At the HSE06@PBE level, Na$_5$Cl$_3$I$_2$ [C2/m] ((001) biaxial strain, ε = -0.5%) shows a computed band gap of 4.36 eV.
At the DFT (r2SCAN) level, W2MoSi6 [C222] (+1.6% biaxial strain in the (100) plane) shows an energy relative to the unstrained cell of 10.83 meV/atom and a mean in-plane stress, positive in tension of 7.987 GPa.
At the DFT (PBE) level, SbVC$_2$ [P6$_3$mc] shows a computed band gap of 0.00 eV.
At the PBE+D4 level, InGa$_3$Se$_2$S$_2$ [P3m1] (4 GPa) shows a hole mass (harmonic mean over directions) of 0.271 m_e.
At the DFT (PBE) level, rock salt ScS ((111) biaxial strain, ε = +1.5%) shows a lowest optical phonon at the zone centre (negative if imaginary) of 297.6 cm⁻¹.
According to DFT-LDA, CrMnTe$_2$ [Pnnm] ((001) biaxial strain, ε = -0.75%) has a density of states within about 0.2 eV of the Fermi level of 0.846 states/eV per atom, a largest spin moment on one atom of 2.825 μB, an energy relative to the unstrained cell of 0.948 meV/atom and a mean in-plane stress, positive in tension of -0.834 GPa.
At the DFT (PBE) level, Ti$_2$NbTa$_2$C$_5$ [C2/m] shows a computed band gap of 0.00 eV.
At the DFT (PBE) level, LiCaAlF$_6$ [P$\bar{3}$1c] shows a volume of 12.1 Å³/atom. When it is measured, the volume is 11.57 Å³/atom (diffraction).
According to DFT (PBEsol), TaNb$_2$N$_3$ [P$\bar{6}$m2] ((0001) biaxial strain, ε = -1.5%) has a density of states within about 0.2 eV of the Fermi level of 0.093 states/eV per atom, an energy relative to the unstrained cell of 12.46 meV/atom and a mean in-plane stress, positive in tension of -12.53 GPa.
According to GW (G0W0@PBE), Mg$_2$ZnO$_3$ [P$\bar{3}$m1] has a computed band gap of 5.03 eV.
At the DFT (PBEsol) level, CoCu$_3$Al$_8$ [C2] shows a density of states within about 0.4 eV of the Fermi level of 0.396 states/eV per atom.
At the optB88-vdW level, defect chalcopyrite ZnGa2Se4 [I-4] (+1.5% shear strain between [110] and [001]) shows a mean electron mass of 0.12 m_e.
At the DFT (PBE) level, a 2D form of Ga3SSeTe (in-plane strain: +3%, biaxial) shows a computed band gap of 1.17 eV.
At the PW91 level, WMoO$_6$ [Fm$\bar{3}$m] shows a volume of 14.1 Å³/atom.
According to rSCAN, TiTaCoAl$_3$ [Amm2] has a density of states within about 0.2 eV of the Fermi level of 0.402 states/eV per atom.
According to DFT (PBEsol), Ba$_2$Sb [I4/mmm] has a volume of 40.9 Å³/atom.
According to DFT (PBE), SiO$_2$ [I4$_1$/amd] has a computed smallest direct gap of 6.799 eV. In experiments on SiO2 (P42/mnm), the optical gap is 8.75 eV (single crystal, 290 K, optical absorption threshold).
At the PBE+D3(BJ) level, W3MoSe8 [Pmm2] (+4.5% biaxial strain in the (010) plane) shows a hole mass (harmonic mean over directions) of 0.702 m_e, an energy relative to the unstrained cell of 52.05 meV/atom and a mean in-plane stress, positive in tension of 8.782 GPa.
According to DFT (PBEsol), Ge$_3$Si [P$\bar{6}$m2] (under uniaxial strain of +1% in the [0001] direction) has a mean transverse strain of -0.147 %.
At the MACE-MPA-0 (machine-learned potential) level, Mg2CdZnO4 [P4/mmm] (-1.5% biaxial strain in the (100) plane) shows an energy relative to the unstrained cell of 3.646 meV/atom and a mean in-plane stress, positive in tension of -3.661 GPa.
At the HSE06@PBE level, a freestanding sheet of Al$_2$SeS (remark: doubtful) shows an ionization energy of 6.48 eV.
According to DFT (PBE), YMg$_3$Si$_2$ [P6/mmm] (1.5 GPa) has a volume of 20.2 Å³/atom.
At the LDA+U level, Sn$_5$Cu$_3$O$_8$ [P4mm] shows a computed band gap of 0.00 eV.
At the DFT (r2SCAN) level, elpasolite Cs2LiYCl6 [Fm-3m] shows a volume of 28.8 Å³/atom. Measurements on it find a volume of 28.82 Å³/atom (diffraction).